Simulation summary

LiIrGa2 (Fm-3m) was studied in DFT (PBE), where its volume equals 14.3 Å³/atom. Measurements on it find a volume of 13.53 Å³/atom (diffraction).
LaInN2 (P4/mmm) was studied in r2SCAN meta-GGA, where its volume equals 16.0 Å³/atom.
rhombohedral double perovskite Ba2BiTaO6 ((0001)-plane biaxial strain: +1%) was studied in PET-MAD-S 1.6 (machine-learned potential), where its volume equals 15.9 Å³/atom.
PdIn (Pm-3m) (-3% uniaxial strain along [110]) was studied in DFT (PBEsol), where its volume equals 17.0 Å³/atom.